2H-tungsten disulfide by revTPSS -> computed lowest direct bandgap 1.788 eV; vs observed: smallest direct gap 2.0 eV (300 K, A exciton transition energy, exciton binding not added)
Cu₂GaAlO₄ (space group Pnnm, orthorhombic), (001) facet, 7.3-Å-thick slab by HSEsol -> computed lowest direct bandgap 2.446 eV
Al2NP (space group P3m1), (11-20) surface, 7.0 Å film by BLYP -> computed lowest direct bandgap 1.510 eV
TiO2 (space group P3221), (10-11) surface, 7.8 Å film by DFT-HSE06 -> computed lowest direct bandgap 5.207 eV; vs observed: bulk TiO2 (anatase, I41/amd): smallest direct gap 3.5 eV
WMoSe₃Te (space group Pmc2₁, orthorhombic), 2D form, 2 ML by DFT-PBE -> computed lowest direct bandgap 1.084 eV
AlBN2 (space group R3m) by DFT-PBEsol -> computed lowest direct bandgap 3.697 eV
LaCuOSe (space group P4/nmm) by DFT-HSE06 -> computed lowest direct bandgap 2.719 eV; vs observed: band gap 2.8 eV (powder, diffuse reflectance absorption edge)
SnSiGe₂ (space group I4̄2d, tetragonal), (110) facet, slab thickness 8.4 Å, H-passivated by DFT (LDA) -> computed lowest direct bandgap 1.178 eV